When NbBO₄ (space group I4₁/a) is calculated with r²SCAN, the bulk modulus is 297 GPa.
We ran r2SCAN+rVV10 on SiB₂P₄ (space group I4̄) and found that its computed smallest valence-to-conduction band separation at the same k-point is 1.18 eV.
We ran r2SCAN+rVV10 on RhTiS₃ (rhodium titanium sulfide) (space group P1) and found that its ρ_calc is 4.89 g/cc, its energy relative to competing phases is 42 meV per atom, its cohesive energy Ec is 5.12 eV atom⁻¹ and its density of states at the Fermi level is 0.41 per eV per atom.
When Ga2TeSe (space group Cm) is calculated with r2SCAN+rVV10, the bulk modulus is 28 GPa.
When CaAuGaO4 (space group Pnna) is calculated with r²SCAN, the computed smallest valence-to-conduction band separation at the same k-point is 1.67 eV.
When K₂Fe₈O₁₃ (potassium iron oxide) (space group R3̄m) is calculated with r2SCAN+U, the heat of formation is -1.7 eV atom⁻¹.
When La3Au5Si2 (space group Cm) is calculated with r²SCAN, the ρ_calc is 10.34 g/cc, the energy relative to competing phases is 45 meV per atom, the cohesive energy Ec is 4.65 eV atom⁻¹ and the density of states at the Fermi level is 0.45 per eV per atom.
We ran r2SCAN+rVV10 on ZnSnSb₂ (zinc tin antimonide) (space group P3m1) and found that its net spin moment is 0.0 μ_B/atom.
We ran r²SCAN on the (001) surface of TaFeC (space group P4/mmm) and found that its surface energy σ is 2.3 J/m^2.
We ran r2SCAN+rVV10 on Ca₃C₃I₂ (space group Cmcm) and found that its net spin moment is 0.0 μ_B/atom.
When Sn₃MgAs₂Br₂ (space group R3̄m) is calculated with r2SCAN+rVV10, the net spin moment is 0.0 μ_B/atom.
When intermetallic Ti₄NbAl (space group P2₁/m) is calculated with r2SCAN, quasi-harmonic to first order, the average linear CTE at room temperature (r2SCAN) is 8.1 ppm/K, the r2SCAN average linear TEC in the range 300–1000 K is 8.6 ppm/K, the mode-averaged Grüneisen parameter at room temperature calculated with the r²SCAN functional is 1.24 and the constant-volume thermal pressure coefficient at room temperature from the r2SCAN functional is 2.85 MPa/K.
When Cu2MoO6 (space group Fddd) is calculated with r²SCAN, the heat of formation is -1.1 eV atom⁻¹.
We ran r²SCAN on ScSi₂O₆ (space group P1̄) and found that its average volume per atom is 12 A^3/atom.
When the TlH₃Br₄ (112̄3) surface (space group R3̄c) is calculated with r2SCAN+rVV10, the surface energy σ is 0.2 J/m^2.
We ran r2SCAN+rVV10 on VScAsSe₂ (space group P1) and found that its heat of formation is -1.3 eV atom⁻¹.
We ran r²SCAN on Pd₉Te₈ (palladium telluride) (space group Fm3̄m) and found that its heat of formation is -0.3 eV atom⁻¹.
When the (112̄0) facet of Zr₅Pb₃Si (zirconium lead silicide) (space group P6₃/mcm) is calculated with r²SCAN, the WF is 4.0 eV.
When MgV4O5 (space group I4/m) is calculated with r2SCAN+U, the heat of formation is -2.3 eV atom⁻¹.
When Nb₂Cu₃N₃S (space group P1) (spin polarisation off) is calculated with r2SCAN+rVV10, the ρ_calc is 6.94 g/cc, the cohesive energy Ec is 5.44 eV atom⁻¹ and the density of states at the Fermi level is 0.266 per eV per atom.
We ran r²SCAN on Mg₂BPN₄ (space group I4̄) and found that its net spin moment is 0.0 μ_B/atom.
We ran r2SCAN+rVV10 on Lu2In3P5 (space group P3m1) and found that its average volume per atom is 24 A^3/atom.
We ran r²SCAN on intermetallic Fe₂PdSn (space group P3m1) and found that its heat of formation is -0.2 eV atom⁻¹.
Experimentally, Sr2RuH6 (Fm-3m) has a volume of 12.19 Å³/atom (diffraction). We ran r²SCAN on Sr2RuH6 (space group Fm-3m) and found that its average volume per atom is 12 A^3/atom.